Simulation summary

Compound, Symmetry, Case, Method, Remark, Result, lab value
NbWS3Se, Pm, "neutral W vacancy, 36-atom cell, from the pure elements", r²SCAN+D3(BJ), -, defect formation energy 5.6 eV, -
ScNiSi₃, Cmmm, "neutral interstitial Sc, 50-atom host supercell", HSE06, -, density of states within about 0.4 eV of the Fermi level 0.180 states/eV per atom, -
VSe₂, P6̄m2, "freestanding sheet, number of layers: 3", SCAN+rVV10, -, net moment 0.3 μB per atom, -
MoFe2Pt3, P4/mmm, -, PBEsol, -, transverse speed of sound in a polycrystal 2.857 km/s; elastic Debye temperature 393.9 K, -
Fe₃B₄, Immm, -, PBEsol, without LO-TO splitting, top optical phonon 915 cm⁻¹, -
Ir2Rh3, P-1, "neutral Rh vacancy (site 3 of 3), 30-atom cell", LDA, -, density of states within about 0.4 eV of the Fermi level 1.184 states/eV per atom, -
ordered Si₀.₅Ge₀.₅, P2₁/m, "(010) surface plane, H-terminated 3.9 Å slab", HSE06, -, ionization potential 5.4 eV, -
LaIr₂In₂, I4/mmm, "(100) surface plane, slab thickness = 8.6 Å", HSE06, -, theoretical band gap 0.0 eV, -
Ba₃TaN₃, Cmcm, -, BLYP, doubtful: it includes the strain energy of another functional's geometry, energy of formation -1.2 eV per atom, -
In₃Se₂, R3̄m, "(101̄1) surface plane, slab thickness = 10.5 Å", TM, doubtful: it includes the strain energy of another functional's geometry, surface energy 0.6 J/m², -
PdAu4In, -, "(100) film, about 9 Å thick (on the ordered crystal's own axes)", HSE06, -, work function 4.9 eV, -
Ni₃Sb₂As₂, P2₁/c, "(010) surface plane, slab thickness = 15.9 Å", HISS, -, density of states within about 0.2 eV of the Fermi level 0.338 states/eV per atom, -
SrMg2Ir2, I4/mmm, "(100) surface, 13.1 Å film", r2SCAN, -, mean distance to the nearest neighbour 2.643 Å; distance between the film's outermost nuclei 11.19 Å; shortest distance between two atoms 2.399 Å, -
Ca₆AuAg, I4/mmm, "neutral Ca-site vacancy (13-fold site), 32 atoms per supercell, pure elements as reference", PET-OMAD-S (machine-learned potential), -, defect formation energy 1.3 eV, -
K₄InBrCl₄, Cm, -, vdW-DF2, doubtful: it includes the strain energy of another functional's geometry, energy of mixing from K4InBr5 and K4InCl5 in the I4/m structure 4.049 meV/atom, -
ordered Hg₀.₅Zn₀.₅S₀.₅Se₀.₅, R3m, "(112̄0) surface plane, slab thickness = 8.1 Å", r²SCAN+D3(BJ), -, ionization potential 5.9 eV, -
GaS, R-3m, "Ge substituting for S, 1 in 14", rVV10, doubtful, theoretical widest gap near the Fermi level 0.250 eV, "GaS (3-layer polytype, R-3m): band gap 2.55 eV (film, room-temperature photoluminescence)"
Rb2CrF5, P4/mmm, "neutral Cr vacancy, 32-atom cell", DD-r²SCANH, -, theoretical gap between filled and empty levels 3.448 eV; net spin moment of the cell 2 μB; largest spin moment on one atom 1.804 μB, -
Ca4HfPtO8, P2/m, -, PBEsol, -, energy of formation -2.7 eV per atom, -
BeHg3Te2S2, Amm2, -, PBEsol, doubtful: the cell and its end members may not have kept one structure, energy of mixing from BeHg3Te4 and BeHg3S4 in the Amm2 structure 49.76 meV/atom, -
Sr₃Rh₂Cu, R3̄c, "neutral Cu-site vacancy, 24 atoms per supercell, pure elements as reference", vdW-DF-cx, doubtful: it includes the strain energy of another functional's geometry, defect formation energy 0.6 eV, -
YIrSn, Pnma, "(001) surface plane, slab thickness = 4.0 Å", HSE12s, doubtful: it includes the strain energy of another functional's geometry, surface energy 1.3 J/m², -
CaCu2As2, Cmme, "Co substituting for Cu (5-fold site), 1 in 12", r2SCAN, -, density of states within about 0.4 eV of the Fermi level 0.318 states/eV per atom, -
BaPd₂Al₃, P6/mmm, "Pd-site Ni, site fraction 1/12", PBEsol, -, substitution energy 0.9 eV, -